DFT results

vdW-DF-C09 gives the CdGeN2(110) surface (I-42d) (8.6 Å thick layer) (remark: doubtful: it includes the strain energy of another functional's geometry) a surface formation energy of 1.87 J/m². TASK gives lithium at the tantalum position in M-YTaO4 (1 out of 8) a calculated largest gap near EF of 3.454 eV and a calculated electronic gap between occupied and empty levels of 1.173 eV. Experiment gives undoped YTaO4 (C2/c) a band gap of 5.0 eV (transmittance). DFT-PBEsol predicts that the BeZnGe2As4(100) surface (I-4) (8.3 Å thick layer) has an electron affinity of 4.69 eV. PET-OMAD-S (machine-learned potential) gives the ScRh3(311) surface (Pm-3m) (4.7 Å thick layer) a surface formation energy of 2.22 J/m². DFT-PBEsol gives Ca3RhCu (Pmmn) an incompressibility of 35 GPa. DFT-HSE06 gives the PbBrI(100) surface (Pnma) (8.7 Å thick layer) an ionization potential (IP) of 6.40 eV. MACE-MPA-0 (machine-learned potential) gives TiTa2NbMo4 (R-3m) (remark: without LO-TO splitting) a top zone-centre optical mode of 225 cm-1. DFT-r2SCAN predicts that the neutral titanium vacancy in TiNi7 (Fm-3m) (32 atoms per supercell) has a D(E) averaged from about 0.4 eV below to about 0.4 eV above EF of 1.013 states/eV per atom, a spin polarization near the Fermi level of -63.01 %, a total magnetic moment per cell of 14.7 Bohr magnetons and a largest on-site spin moment of 0.908 Bohr magnetons.